Simulation summary

According to PBE0, sphalerite ZnTe (uniaxial strain ε = +1.6% along [001]) has a computed smallest direct gap of 2.437 eV. Experiment gives unstrained ZnTe (F-43m) a band gap of 2.39 eV (2 K).

At the DFT-LDA level, corundum-type In2O3 [R-3c] (+3% shear strain between [1-100] and [0001]) shows an energy relative to the unstrained cell of 2.193 meV/atom and a shear stress of 1.844 GPa.

According to GGA-PBEsol, GeSi3O8 [Immm] (+2.25% biaxial strain in the (001) plane) has a lattice constant a of 5.588 Å, a lattice constant b of 6.130 Å, a lattice constant c of 6.004 Å, a density of 4.601 g/cm³, a mean distance to the nearest neighbour of 1.804 Å and a shortest distance from Si to its first shell of neighbours of 1.790 Å.

At the GGA-PBEsol level, Al5Ti3 [Pmmm, orthorhombic] (uniaxial strain ε = +2% along [100]) shows a density of states within about 0.2 eV of the Fermi level of 0.605 states/eV per atom, an energy relative to the unstrained cell of 3.003 meV/atom and a uniaxial stress, positive in tension of 3.154 GPa.

At the GW (G0W0@PBE) level, zinc-blende GaN [F-43m] (+1.6% uniaxial strain along [001]) shows a computed band gap of 2.34 eV. In experiments on unstrained GaN (zincblende, F-43m), the band gap is 3.3 eV (low temperature).

At the WC level, diamond-cubic Ge shows a volume of 23.0 Å³ per atom. As measured, it has a volume of 22.64 Å³/atom (298 K, diffraction).

At the SevenNet-l3i5+D3(BJ) (machine-learned potential) level, SiCO4 [Cmmm, orthorhombic] (remark: doubtful: it relaxed to a cell whose proportions differ from the given one's by over 8%) shows a shear modulus (Hill average) of 182.2 GPa, a Young's modulus (Hill average) of 502.5 GPa and a Poisson's ratio (Hill average) of 0.379.

At the AM05 level, PdFe [Pm-3m, cubic] (remark: not the ground state) shows a volume of 13.5 Å³ per atom.

At the GGA-PBE level, Al8Ga8Fe7Dy6 [I4/mmm, tetragonal] shows a volume of 16.9 Å³ per atom.

At the SevenNet-l3i5 (machine-learned potential) level, LiBaTeF [P4/nmm, tetragonal] shows a lowest optical phonon at the zone centre (negative if imaginary) of 52.50 cm⁻¹.

According to HSEsol, a sheet of GeSb2Se4 (+1% uniaxial strain in its plane, at right angles to a shortest lattice vector) has a computed smallest direct gap of 0.563 eV.

According to DFT-LDA, ilmenite-type ZnSiO3 (remark: doubtful: it includes the strain energy of another functional's geometry) has an energy relative to the Cm structure of -210.4 meV/atom.

According to PET-OMAD-S (machine-learned potential), HgCd2Te3 [I-4m2, tetragonal] has a lowest optical phonon at the zone centre (negative if imaginary) of 21.34 cm⁻¹.

According to SevenNet-l3i5 (machine-learned potential), Sc2YN3 [P-3m1, trigonal] ((0001)-plane biaxial strain: -0.5%) has a volume of 12.5 Å³ per atom.

According to GGA-PBEsol, In3AlPSb3 [R3m, rhombohedral] has a density of 5.204 g/cm³, a mean distance to the nearest neighbour of 2.587 Å, a lattice constant a of 8.863 Å, a lattice constant c of 10.80 Å and a mean distance from the P site to its 4 nearest neighbours of 2.563 Å.

According to revPBE, Pt2Co3W5 [P4/mmm, tetragonal] has a density of states within about 0.2 eV of the Fermi level of 0.658 states/eV per atom.

According to SevenNet-l3i5 (machine-learned potential), Sn2Cu3Co3 [Amm2, orthorhombic] has a bulk modulus of 133 GPa.

According to GGA-PBE, a freestanding sheet of MoSTe (biaxially strained in plane by -1%) has a mean distance to the nearest neighbour of 2.525 Å, a height between the outermost atoms of 3.403 Å, a shortest distance from Mo to its first shell of neighbours of 2.429 Å and a longest distance from Mo to its first shell of neighbours of 2.718 Å.

At the SevenNet-l3i5 (machine-learned potential) level, SnPbBa2O6 [P4/mmm, tetragonal] shows a bulk modulus of 116 GPa.

According to DFT-LDA, GaIn2HgMg2 [Pm, monoclinic] has a density of states within about 0.4 eV of the Fermi level of 0.364 states/eV per atom.

At the SevenNet-0+D3(BJ) (machine-learned potential) level, InS [P6_3/mmc, hexagonal] shows a formation energy of -0.60 eV per atom. Experiment gives InS (Pnnm) a formation enthalpy of -133.9 kJ/mol (298 K).

According to r²SCAN, VNbN2 [Pmm2, orthorhombic] has a volume of 9.7 Å³ per atom.

According to GGA-PBE, InAg3 [Pm-3m, cubic] (at the lattice parameters of Mg3In) (remark: without LO-TO splitting) has a highest zone-center phonon of 76 cm⁻¹.

According to GGA-PBE, GaInMn6C2 [P4/mmm, tetragonal] ((001)-plane biaxial strain: +1.5%) has a volume of 11.9 Å³ per atom.

According to MACE-MPA-0 (machine-learned potential), Sn3S2Se [P-3m1] has a shear modulus (Hill average) of 20.09 GPa, a Young's modulus (Hill average) of 53.52 GPa, an elastic constant C11 of 78.37 GPa, an elastic constant C12 of 34.99 GPa, an elastic constant C13 of 45.69 GPa and an elastic constant C33 of 69.37 GPa.

At the GGA-PBE level, a freestanding sheet of TiHf2Se6 (in-plane uniaxial ε = +2%, ⊥ shortest lattice translation, other dimensions kept constant) shows an electron affinity of 5.18 eV.

According to SevenNet-l3i5 (machine-learned potential), Mg3CdF8 [Amm2] has a formation energy of -3.21 eV per atom.

According to PET-OMAD-S (machine-learned potential), a sheet of Hf4TiSe10 (-1% biaxial strain in its plane) has an energy relative to the unstrained cell of 1.695 meV/atom and a mean in-plane stress, positive in tension of -0.714 N/m.

According to PET-MAD-S 1.6 (machine-learned potential), TaSbO5 [Cmcm, orthorhombic] has a shear modulus (Hill average) of 83.43 GPa, a Young's modulus (Hill average) of 220.2 GPa, a Poisson's ratio (Hill average) of 0.320, a longitudinal speed of sound in a polycrystal of 6.897 km/s, a transverse speed of sound in a polycrystal of 3.551 km/s and an elastic Debye temperature of 494.5 K.

At the r²SCAN level, AlB2-type TiB2 [P6/mmm] (-2% biaxial strain in the (11-20) plane) (remark: without LO-TO splitting) shows a highest zone-center phonon of 947 cm⁻¹.

According to DFT-LDA, α-Al2ZnS4 has a volume of 17.5 Å³ per atom. Experiment gives it a volume of 17.88 Å³/atom (diffraction).

According to revTPSS, AlZr [P4/mmm, tetragonal] (uniaxial strain ε = -0.8% along [001]) has a density of states within about 0.2 eV of the Fermi level of 0.743 states/eV per atom, a mean Fermi velocity of 4.891 10⁵ m/s, an energy relative to the unstrained cell of 0.370 meV/atom and a uniaxial stress, positive in tension of -0.907 GPa.